Simulation summary

hexagonal neodymium(III) oxide
functional: PBEsol+SOC
magnetic moment per atom: 1.18 μB/atom

potassium yttrium indium chloride (KYIn<sub>2</sub>Cl<sub>6</sub>) [R3, No. 146], +3% [1-100]/[0001] shear strain
functional: r2SCAN meta-GGA
remark: doubtful
m<sub>e</sub>*: 0.99 mₑ

Zr<sub>2</sub>TiS<sub>4</sub>Se<sub>2</sub> [P3m1, No. 156], +3% [11-20] uniaxial strain
functional: rev-vdW-DF2
remark: doubtful: the gap is so narrow that the bands may be crossed or inverted
calculated smallest valence-to-conduction band gap at the same k-point: 0.019 eV

CsBrF<sub>2</sub> [R-3m, No. 166]
functional: HSE06 hybrid DFT
mean atomic volume: 32.2 Å³ per atom

Ga2NSb [P3m1]
functional: r2SCAN meta-GGA
minimum optical phonon frequency ω<sub>min</sub> at the Γ point (imaginary modes negative): 59.92 cm^-1

CsCl-type iron monoaluminide
functional: AM05
density of states N(E) averaged over approximately E<sub>F</sub> ± 0.2 eV: 1.138 states/eV per atom
⟨v<sub>F</sub>⟩: 3.115 10⁵ m/s
DOS spin polarization near E<sub>F</sub>: -71.55 %
highest spin magnetic moment among all atomic sites: 0.700 μ_B
experiment: ordered moment = 0 μB (for Fe)

Ag<sub>3</sub>Cu<sub>2</sub>NiSn<sub>2</sub> intermetallic [R3m, No. 160], pressure: 16 GPa
functional: PET-OMat-S (machine-learned potential)
mean atomic volume: 14.8 Å³ per atom

vanadium molybdenum carbide (V<sub>3</sub>MoC<sub>4</sub>) [I4/mmm, No. 139]
functional: r2SCAN meta-GGA
mean atomic volume: 9.3 Å³ per atom

Mg2LiAlSe4 [I-42m]
functional: MACE-MPA-0+D3(BJ) (machine-learned potential)
elastic modulus C<sub>44</sub>: 27.60 GPa
ν<sub>H</sub>: 0.325
longitudinal wave speed c<sub>L</sub> in a polycrystal: 4.576 km s⁻¹
transverse elastic wave velocity in the polycrystal: 2.333 km s⁻¹
θ<sub>D</sub> from the mean sound velocity: 268.7 K

lanthanum bismuth molybdenum nitride (LaBi<sub>3</sub>Mo<sub>4</sub>N<sub>12</sub>) [C2, No. 5]
functional: optB88-vdW
remark: doubtful: it includes the strain energy of another functional's geometry
ΔE<sub>f</sub>: -0.43 eV per atom

magnesium cyanamide [R-3m, No. 166], biaxially strained by -1.5% in the (11-20) plane
functional: DFT (PBEsol)
hole effective mass (harmonic mean over directions): 1.159 mₑ
total energy per atom referenced to zero strain: 4.713 meV per atom
average in-plane stress (σ<sub>xx</sub> + σ<sub>yy</sub>)/2 (tensile > 0): -4.520 GPa

zirconium dioxide [Pca2<sub>1</sub>, No. 29], under biaxial strain of +3% in the (010) plane, other dimensions fixed
functional: r2SCAN meta-GGA
remark: doubtful
m<sub>e</sub>*: 1.54 mₑ

chromium platinum rhodium phosphide (CrPt<sub>4</sub>RhP) [P4/mmm, No. 123]
functional: DFT (PBEsol)
ΔE<sub>f</sub>: -0.31 eV per atom

PtRuNi<sub>2</sub>Al<sub>4</sub> intermetallic [Amm2, No. 38]
functional: r2SCAN meta-GGA
density of states N(E) averaged over approximately E<sub>F</sub> ± 0.2 eV: 0.421 states/eV per atom

IGZO [R3m, No. 160], +4.5% [11-20]/[1-100] shear strain
functional: TPSSh
calculated electronic band gap: 2.23 eV
experiment: unstrained InGaZnO4 (R-3m): band gap = 3.5 eV (single crystal)

vanadium cobalt iridium silicide (V<sub>2</sub>CoIrSi<sub>2</sub>) [P-4m2, No. 115]
functional: r2SCAN meta-GGA
mean atomic volume: 14.3 Å³ per atom